Simulation summary

Q: What does DFT-PBEsol give for RbBiO2 in No. 166?
A: The cell volume per atom is 18.3 Å3/atom.

Task: estimate the PW91 result for HfZrCN in No. 10 (P2/m ordering, 25% unlike pairs).
Answer: cell volume per atom 12.5 Å3/atom

Task: estimate the DFT-PBE result for ordered Sn0.5Si0.5C in No. 186 (ε_biax = -2.4% in the (0001) plane).
Answer: cell volume per atom 12.8 Å3/atom

When unstrained ZnSe (P63mc) is measured, the volume is 22.39 Å³/atom (diffraction).
Q: What does PET-MAD-S 1.6 (machine-learned potential) give for hexagonal ZnSe (ε_biax = +1% in the (0001) plane)?
A: The cell volume per atom is 23.1 Å3/atom.